Crystal & Space group & System & Functional & Volume per atom [Å³ per atom] & measured \\
\hline
MnFeCo$_2$Ni$_4$ & Pmm2 & under biaxial strain of -1.5% in the (001) plane & MACE-MPA-0 (machine-learned potential) & 11.2 & - \\
Ta$_3$W$_2$Mo & Cmmm & under biaxial strain of +0.5% in the (100) plane & EAM (force field) & 16.8 & - \\
TiTe$_2$ & C2/m & - & rev-vdW-DF2 & 26.5 & TiTe2 (P-3m1): volume 26.76 Å³/atom (diffraction) \\
Bi$_2$Se & P-3m1 & - & r2SCAN+rVV10 & 31.8 & - \\
orthorhombic Cu$_{2}$GeS$_{4}$Zn & Ama2 & - & HSE & 18.9 & - \\
TaWCo$_4$ & P-3m1 & - & EAM (force field) & 12.9 & - \\
Rb$_2$PdHg$_2$Cl$_8$ & C2/m & - & SevenNet-l3i5 (machine-learned potential) & 31.3 & volume 27.85 Å³/atom (diffraction) \\
NaCuBrI & P3m1 & - & r²SCAN & 30.9 & - \\